HfSSe [P2/m], +1% uniaxial deformation along [001], cell otherwise fixed by HSE06@PBE → computed bandgap energy 1.23 eV
Ti$_{2}$ZrNbGe$_{2}$Si$_{6}$ [C222], (010) in-plane biaxial strain of -0.8% by r2SCAN meta-GGA → computed bandgap energy 0.00 eV
BaMgF$_{2}$Cl$_{2}$ [Cm] by r2SCAN meta-GGA → computed bandgap energy 5.70 eV
tungsten ditelluride, nanosheet by DFT-LDA → computed bandgap energy 1.01 eV
RuFeTe4 [P2/m], +1% uniaxial strain along [010] by HSE06 hybrid DFT → computed bandgap energy 1.07 eV
germanium dioxide [I4$_{1}$/amd] by HSE03 → computed bandgap energy 4.35 eV; vs experiment: GeO2 (rutile, P42/mnm): band gap = 4.68 eV
ilmenite-type MgGeO3 [R-3], at 3 GPa by HSE06@PBE → computed bandgap energy 5.91 eV; vs experiment: MgGeO3 (Pbca) at ambient pressure: optical gap = 5.68 eV (polycrystal, 295 K, diffuse reflectance)
hafnium zirconium nitride Hf$_{3}$ZrN$_{4}$ [C2/m] by rev-vdW-DF2 → computed bandgap energy 0.00 eV
GeSiAs$_{2}$Cl$_{2}$ [C2], (001) in-plane biaxial strain of +0.75% by HSE06@PBE → computed bandgap energy 1.49 eV
hafnium niobium nitride HfNb$_{5}$N$_{6}$ [C2/m], uniaxial strain ∥ [100]: -0.75% by DFT (PBE) → computed bandgap energy 0.00 eV
GeSi3C3Sn [Cm], +0.5% biaxial strain in the (100) plane by DFT (PBE) → computed bandgap energy 0.00 eV
Al3GaO6 [R3], at 4 GPa by GW (G₀W₀@PBE) → computed bandgap energy 7.58 eV; vs experiment: Al3GaO6 (alloy, R-3c): band gap = 7.88 eV (film, XPS energy-loss onset)